Calculated properties

| Crystal | Space group | System | observed | Theory | Remark | Result |
|---|---|---|---|---|---|---|
| Ag2AuCuPd2Sn2 | Pm | 2 + 2 superlattice | - | DFT-PBEsol | - | E_f -0.21 eV atom⁻¹ |
| Ge2MoSi2W | Cmmm | 1 + 1 superlattice | - | PET-OMat-S (machine-learned potential) | - | polycrystalline shear modulus in the Voigt-Reuss-Hill approximation 138.6 GPa; aggregate Young's modulus Y (VRH) 331.8 GPa; highest zone-center phonon frequency of the computed cell 373.9 1/cm; Poisson's ratio (Voigt–Reuss–Hill average) 0.197; longitudinal wave speed cL in a polycrystal 6.319 km s⁻¹; S-wave velocity of the polycrystalline material 3.881 km s⁻¹ |
| HgPbTe2 | - | two-dimensional crystal, two layers, parallel, Te over Te | - | rev-vdW-DF2 | doubtful | CBM depth below vacuum 4.94 eV |
| MoSTe | - | sheet, two layers, turned 180°, S over a hollow | - | PBE+D3(BJ) | - | lattice parameter a 3.322 Å; avg. NN distance rNN 2.516 Å; height difference Δz between the highest and lowest atoms 9.877 Å; spacing d between monolayer centers in the bilayer 6.491 Å |
| CSZr2 MAX phase | P63/mmc | - | - | DFT (LDA) | - | D(E) averaged from about 0.4 eV below to about 0.4 eV above EF 0.243 states/eV per atom |
| CsCl-type CsI | Pm-3m | - | volume 47.62 Å³/atom (diffraction) | PET-OMat-S (machine-learned potential) | - | atomic volume 51.1 A^3/atom |
| ordered In0.5Ga0.5S | - | two-dimensional crystal, two layers, turned 180°, S over S | - | PBE+D3(BJ) | - | adhesion energy between the two layers 0.185 J/m^2 |
| AgLi2Sb | Fm-3m | - | - | DFT-PBE | doubtful: the cell's symmetry or starting geometry may have kept it from a lower structure | D(E) averaged from about 0.4 eV below to about 0.4 eV above EF 0.241 states/eV per atom |
| Mg2CdZnS4 | C2/m | - | - | DFT (r2SCAN) | - | atomic volume 18.0 A^3/atom |
| Fe3Ge2Mn3 | P-6m2 | - | - | DFT (LDA) | - | D(E) averaged from about 0.4 eV below to about 0.4 eV above EF 1.133 states/eV per atom; spin polarization near the Fermi level 5.45 %; maximum local spin moment 1.564 μ_B |
| HfTiPdZn | P4mm | 1 + 1 superlattice | - | MACE-MPA-0 (machine-learned potential) | - | K0 106 GPa |
| Bi2FeRuO6 | R3 | 1 + 1 superlattice | - | DFT-PBEsol | - | spin polarization near the Fermi level -3.70 %; maximum local spin moment 3.598 μ_B |
| Bi2GeTe4 | - | two-dimensional crystal, two layers, parallel, Te over a deeper Te | - | rev-vdW-DF2 | - | lattice parameter a 4.343 Å; avg. NN distance rNN 3.042 Å; height difference Δz between the highest and lowest atoms 24.95 Å; spacing d between monolayer centers in the bilayer 13.90 Å |
| ClCsI2Sn | P4/mmm | - | - | DFT (r2SCAN) | - | directional harmonic mean hole mass ⟨1/mh*⟩⁻¹ 0.053 m₀ |
| Sc2SeTe2 | - | two-dimensional crystal | - | PBE+D3(BJ) | - | E_f -1.26 eV atom⁻¹ |
| B2Mo | P63/mmc | - | - | DFT-PBE | - | D(E) averaged from about 0.4 eV below to about 0.4 eV above EF 0.265 states/eV per atom |
| Ga2TeSe | - | sheet | - | PBE+D3 | doubtful | CBM depth below vacuum 3.58 eV |
| B2CoFe | Amm2 | - | - | PW91 | - | D(E) averaged from about 0.4 eV below to about 0.4 eV above EF 0.633 states/eV per atom; spin polarization near the Fermi level -17.70 %; maximum local spin moment 0.839 μ_B |
| delta-NbNi3 | - | - | volume 12.32 Å³/atom (diffraction) | DFT-PBE | - | atomic volume 12.4 A^3/atom |
| HfNbSi8TiV | Amm2 | 2 + 2 superlattice | - | DFT-PBEsol | - | E_f -0.53 eV atom⁻¹ |
| Br4ClCs2ISn2 | P4/mmm | 1 + 1 superlattice | - | MS2 | - | conduction-band effective mass 0.13 m₀ |
| Hg2Zn2Se2TeS | P3m1 | 2 + 2 superlattice | - | rev-vdW-DF2 | doubtful: it includes the strain energy of another functional's geometry | E_f -0.37 eV atom⁻¹ |
| ordered PdGe0.5Si0.5 | Pmn21 | - | - | DFT-PBE | - | D(E) averaged from about 0.4 eV below to about 0.4 eV above EF 0.265 states/eV per atom |
| C2CrFe | P-6m2 | - | - | DFT-PBE | - | magnetic moment per atom 0.52 Bohr magnetons per atom |
| TaWCN | P3m1 | 2 + 2 superlattice | - | DFT (LDA) | - | calculated electronic band gap 0.00 eV |
| SrSe2 | I4/mmm | - | - | MACE-MPA-0 (machine-learned potential) | - | atomic volume 31.8 A^3/atom |
| Hf2O8TiZr | P-4m2 | 1 + 1 superlattice | - | DFT-PBE | - | calculated electronic band gap 2.32 eV |
| AgAu2In | Pmm2 | - | - | WC | - | E_f -0.14 eV atom⁻¹ |
| WTe2 | - | sheet, two layers, turned 180°, Te over W | - | HSE06@PBE | - | calculated smallest direct gap 1.466 eV |
| NbW3 | R-3m | - | - | DFT (r2SCAN) | - | D(E) averaged from about 0.4 eV below to about 0.4 eV above EF 0.388 states/eV per atom |
| β-As2Mg3 | - | - | As2Mg3 (cubic, Ia-3): band gap 2.6 eV | HSE06@PBE | - | calculated electronic band gap 1.54 eV |
| InGaSSe | - | sheet, two layers, turned 180°, Se over In | - | PBE+D3(BJ) | - | calculated electronic band gap 1.28 eV |